As measured, Li6UO6 (R-3m) has a volume of 11.35 Å³/atom (diffraction). When Li₆UO₆ (hexalithium uranate) in R3̄m is calculated with DFT-PBEsol, the cell volume per atom is 11.4 Å³/atom.
Experimentally, C8H18N2O4 (C2/m) at ambient pressure has a volume of 8.38 Å³/atom (298 K, diffraction). We ran PET-OMat-S+D3(BJ) (machine-learned potential) on C₈H₁₈N₂O₄ in C2/m (at 1 GPa) and found that its cell volume per atom is 7.7 Å³/atom.
We ran hybrid DFT (HSE06) on Sc3Au2Al4 in C2/m and found that its cell volume per atom is 18.5 Å³/atom.
When V₂NbSe₄Te₂ in P6̄m2 is calculated with r2SCAN+rVV10 (remark: doubtful), the cell volume per atom is 23.5 Å³/atom.
When Hf4Si2AsS in P-6m2 is calculated with MACE-MPA-0 (machine-learned potential), the cell volume per atom is 19.0 Å³/atom.
We ran SevenNet-l3i5 (machine-learned potential) on Pd₈SeS in P4̄ (+0.8% uniaxial strain along [100]) and found that its cell volume per atom is 15.8 Å³/atom.
We ran PET-MAD-S 1.6 (machine-learned potential) on InAu2Sb in P4/mmm and found that its cell volume per atom is 23.0 Å³/atom.
We ran DFT-PBEsol on NiWSe4 in P2/c (-0.75% uniaxial strain along [100]) and found that its cell volume per atom is 18.4 Å³/atom.
We ran PET-OMat-S (machine-learned potential) on MoPd₁₂ in Im3̄ and found that its cell volume per atom is 15.8 Å³/atom.
We ran DFT (r2SCAN) on W2Ti in Cmcm and found that its cell volume per atom is 15.9 Å³/atom.
We ran DFT (r2SCAN) on HfZrCr₆N₈ in Fmmm (remark: not the ground state) and found that its cell volume per atom is 9.9 Å³/atom.
We ran PET-OMat-S (machine-learned potential) on TaNb₃AsP₃ in Cm (at 20 GPa) and found that its cell volume per atom is 15.1 Å³/atom.
Measurements on unstrained PtSn2 (Fm-3m) find a volume of 22.19 Å³/atom (diffraction). When fluorite-type PtSn₂ (-0.75% biaxial strain in the (111) plane) is calculated with PET-OMat-S (machine-learned potential), the cell volume per atom is 23.3 Å³/atom.
Measurements on unstrained UHg2 (P6/mmm) find a volume of 23.00 Å³/atom (diffraction). We ran DFT-PBEsol on UHg₂ in P6/mmm (+3.6% biaxial strain in the (0001) plane) and found that its cell volume per atom is 22.9 Å³/atom.
We ran DFT-PBEsol on Cu₄Co₈Sn₃Si in R3̄m (at 4 GPa) and found that its cell volume per atom is 11.8 Å³/atom.
We ran SevenNet-0 (machine-learned potential) on TaCu₃ in P6₃/mmc and found that its cell volume per atom is 13.0 Å³/atom.